DFT results

vacancy-ordered double perovskite Cs2SnCl6 in Fm-3m, +0.8% uniaxial strain along [001]; HSE06@PBE; computed minimum direct band gap: 3.973 eV [measured: unstrained Cs2SnCl6 (cubic vacancy-ordered perovskite, Fm-3m): optical gap = 4.4 eV (powder, optical absorption)]
MnS in #119, (001) plane strained biaxially by -2%; PBEsol; highest spin moment of any atom: 3.719 μ_B; total energy per atom referenced to zero strain: 3.184 meV/atom; average in-plane stress (tensile positive): -1.183 GPa [measured: unstrained MnS (α, Fm-3m): ordered moment = 5 μB (for Mn, low temperature, neutron diffraction)]
V2Pt3SSe9 in #156, applied [0001]–[1-100] shear of +2.25%; LDA; electronic density of states near the Fermi level (within about 0.4 eV): 0.494 states/eV per atom; spin polarisation of the electronic states near the Fermi level: 62.62 %; highest spin moment of any atom: 1.497 μ_B
NaCl-type CaTe; PBE; ΔHf: -1.6 eV atom⁻¹ [measured: formation enthalpy = -65 kcal/mol, or -1.41 eV/atom (NaCl type, 298 K)]
PbCdSe2 in Pmn21; rSCAN (remark: doubtful: it includes the strain energy of another functional's geometry); ΔHf: -0.6 eV atom⁻¹
GeSi2N4 in Imma; r2SCAN+rVV10; computed minimum direct band gap: 2.448 eV
GeSi2O6 in #21, (100) plane strained biaxially by +3.6%; PBEsol; electron effective mass m*: 0.53 m_e
ordered InSb0.25As0.75 in #215; PBEsol; ΔHf: -0.1 eV atom⁻¹
ordered Ga0.5Al0.5As0.5Sb0.5 in #156, applied [1-100]–[0001] shear of +1.8%; LAK; total energy per atom referenced to zero strain: 0.951 meV/atom; shearing stress: 0.583 GPa
In2GaAlS6 in Cm; PBE+D3(BJ); computed minimum direct band gap: 1.297 eV
anatase TiO2; PBEsol; length of lattice vector a: 3.773 Å; unit cell dimension c: 9.552 Å; ρ_calc: 3.902 g/cc; average nearest-neighbor distance: 1.929 Å; minimum first-shell distance around Ti: 1.929 Å; d_max from Ti to its first coordination shell: 1.983 Å [measured: a = 3.78, c = 9.49 Å (anatase), density = 3.894 g/cm³ (anatase, 298 K, X-ray density from lattice parameters)]
distorted 1T-NbTe2; r2SCAN+D3(BJ); minimum first-shell distance around Te: 2.669 Å; d_max from Te to its first coordination shell: 2.912 Å
ZrP in Fm-3m, at 5 GPa; LAK; mean atomic volume: 18 Å^3/atom [measured: ZrP (Fm-3m) at ambient pressure: volume = 18.30 Å³/atom (diffraction)]
Pb3SiGe4 in #215, constrained to the Sn3SiGe4 lattice; PBE; bulk modulus K: 60 GPa
ordered PtGe0.25Si0.75 in #36; PBEsol; electronic density of states near the Fermi level (within about 0.4 eV): 0.255 states/eV per atom
MgGeO3 in R32; PBEsol; lowest zone-center optical phonon frequency (negative if imaginary): 210.1 cm⁻¹; average ε∞: 3.808; long-wavelength index of refraction (isotropic average): 1.951; birefringence Δn (ne − no): 0.036 [measured: MgGeO3 (phase not stated): refractive index = 1.759 (at 589 nm, greatest principal value)]